| Formula | Space group | System | Theory | Remark | Result | measured |
|---|---|---|---|---|---|---|
| cubic GaMn₃ | Pm-3n, cubic | -0.5% uniaxial strain along [111] | GGA-PBEsol | - | D(E) averaged from about 0.2 eV below to about 0.2 eV above E_F 1.424 states/eV per atom; spin polarisation of the electronic states near the Fermi level 31.47 %; max. atomic spin moment m_s 0.290 μB; elastic strain energy 0.191 meV atom⁻¹; σ (uniaxial, tension positive) -0.946 GPa | unstrained GaMn3 (D0_22, I4/mmm): ordered moment = 3.29 μB (for Mn, 2b site, total magnitude, tilted 21 deg from c-axis, neutron diffraction) |
| hexagonal SeTeW | P-6m2, hexagonal | - | HSE06@PBE | - | calculated band gap 1.14 eV | - |
| NbTi3O8 | C2/m | -2.4% uniaxial strain along [100] | revPBE | doubtful: the run may have ended in a false, metastable or unconverged electronic or spin state | spin polarisation of the electronic states near the Fermi level 9.70 %; max. atomic spin moment m_s 0.055 μB | - |
| hcp zirconium | - | - | ADP (force field) | - | bulk modulus B_0 99 GPa | bulk modulus = 94.9 GPa (298 K) |
| hexagonal CdEu₆In | P-6m2, hexagonal | - | r²SCAN | - | max. atomic spin moment m_s 7.159 μB | - |
| YTiAl2O6 | I-42m | - | GGA-PBE | - | max. atomic spin moment m_s 0.870 μB | - |
| trigonal sulfur | P3₂21, trigonal | - | SevenNet-0 (machine-learned potential) | doubtful: it relaxed to a cell whose proportions differ from the given one's by over 8% | atomic volume 32.0 Å^3/atom | S (Fddd): volume = 25.76 Å³/atom (298 K, diffraction) |
| rhombohedral ordered K₀.₅Li₀.₅TaO₃ | R3, rhombohedral | -2.4% biaxial strain in the (0001) plane | GGA-PBE | - | elastic strain energy 7.888 meV atom⁻¹; mean in-plane normal stress in the tension-positive convention -3.905 GPa | - |
| SiGe3O8 | Immm | -3% biaxial strain in the (001) plane | GW (G0W0 from PBE) | - | calculated smallest valence-to-conduction band gap at the same k-point 5.052 eV | - |
| rock-salt TiN | Fm-3m | -0.5% uniaxial strain along [110] | MEAM (force field) | - | elastic strain energy 0.370 meV atom⁻¹; σ (uniaxial, tension positive) -2.491 GPa | - |
| rhombohedral ordered NiGe₀.₂₅Si₀.₇₅ | R3, rhombohedral | - | MACE-MPA-0 (machine-learned potential) | - | enthalpy of formation -0.38 eV atom⁻¹ | - |
| orthorhombic In₂N₄ScY | Pmm2, orthorhombic | - | GW (G0W0 from PBE) | - | calculated band gap 1.98 eV | - |
| Mg10GeBi | C2 | +1.6% biaxial strain in the (001) plane | GGA-PBE | doubtful | elastic strain energy 1.936 meV atom⁻¹ | - |
| CuAu-ordered Ga2PAs | P-4m2 | +2% biaxial strain in the (100) plane, other dimensions held | GGA-PBEsol | - | elastic strain energy 8.687 meV atom⁻¹; mean in-plane normal stress in the tension-positive convention 3.442 GPa | - |
| orthorhombic CdGaInS₄ | P222, orthorhombic | - | MACE-MPA-0 (machine-learned potential) | - | atomic volume 25.3 Å^3/atom | CdGaInS4 (P3m1): volume = 24.13 Å³/atom (diffraction) |
| trigonal AlN₃Sc₂ | P-3m1, trigonal | - | SevenNet-l3i5 (machine-learned potential) | - | C44 104.1 GPa; polycrystalline Poisson's ratio ν (Hill average) 0.281; polycrystalline longitudinal sound velocity 9.031 km s⁻¹; shear sound speed (polycrystalline) 4.980 km s⁻¹; Debye characteristic temperature from elastic data 755.7 K | - |
| trigonal Al₃B₃N₅P | P3m1, trigonal | - | rev-vdW-DF2 | doubtful: the cell's symmetry or starting geometry may have kept it from a lower structure | atomic volume 12.2 Å^3/atom | - |
| trigonal N₆Nb₂Ta₃V | P3, trigonal | -1.2% biaxial strain in the (0001) plane | r²SCAN | - | atomic volume 10.9 Å^3/atom | - |
| orthorhombic Ga₂LaNi | Cmmm, orthorhombic | at 6 GPa | DFT-LDA | - | calculated band gap 0.00 eV | - |
| In7AlN8 | Pm | +1% biaxial strain in the (001) plane, other dimensions held | r²SCAN | - | calculated smallest valence-to-conduction band gap at the same k-point 0.322 eV | - |
| MgZn2O3 | C2/m | - | GGA-PBEsol | - | atomic volume 9.6 Å^3/atom | - |
| orthorhombic MoN₃W₂ | Amm2, orthorhombic | - | DFT-LDA | - | D(E) averaged from about 0.4 eV below to about 0.4 eV above E_F 0.527 states/eV per atom | - |
| sodium chloride | - | at 2 GPa | revPBE | - | atomic volume 22.9 Å^3/atom | NaCl (Fm-3m) at ambient pressure: volume = 22.42 Å³/atom (295 K, diffraction) |
| Fe2CoNi | Cm | at 2.5 GPa | GGA-PBEsol | - | D(E) averaged from about 0.2 eV below to about 0.2 eV above E_F 0.922 states/eV per atom; average band velocity magnitude at E_F 2.600 10⁵ m/s; spin polarisation of the electronic states near the Fermi level -57.45 %; max. atomic spin moment m_s 2.568 μB | - |
| trigonal C₅Si₃Ta₂ | P3m1, trigonal | - | GGA-PBE | - | enthalpy of formation -0.04 eV atom⁻¹ | - |
| trigonal As₂GaIn₂Sb | P3m1, trigonal | +1.8% shear strain between [1-100] and [0001] | GGA-PBEsol | - | nearest-neighbor distance averaged over all atoms 2.584 Å; distance from arsenic to the closest atom in its first coordination shell 2.469 Å; longest As–neighbour distance in the first coordination sphere 2.639 Å | - |
| PtRu2CoSi4 | Pm | - | GGA-PBEsol | - | ρ_calc 8.955 g cm⁻³; nearest-neighbor distance averaged over all atoms 2.363 Å; cell length a 5.558 Å; unit-cell edge length b 3.020 Å; unit-cell parameter c 6.281 Å; lattice parameter β (conventional cell) 90.12 deg | - |
| cubic molybdenum | Fm-3m, cubic | - | GGA-PBE | - | atomic volume 16.0 Å^3/atom | Mo (Im-3m): volume = 15.57 Å³/atom (diffraction) |
| trigonal CoFeO₂ | P3m1, trigonal | -1.5% uniaxial strain along [0001] | GGA-PBEsol | - | D(E) averaged from about 0.4 eV below to about 0.4 eV above E_F 0.949 states/eV per atom; spin polarisation of the electronic states near the Fermi level -76.32 %; max. atomic spin moment m_s 3.475 μB; elastic strain energy 0.593 meV atom⁻¹ | - |
| monoclinic lithium metathiogermanate | Cc, monoclinic | +2.25% shear strain between [001] and [010] | HSE06@PBE | - | calculated band gap 3.41 eV | - |
| rhombohedral BiIn₂LaO₆ | R32, rhombohedral | - | HSE | - | calculated band gap 3.01 eV | - |
| LiNbO3-type zinc metastannate | R3c, rhombohedral | - | GGA-PBEsol | - | enthalpy of formation -1.61 eV atom⁻¹ | - |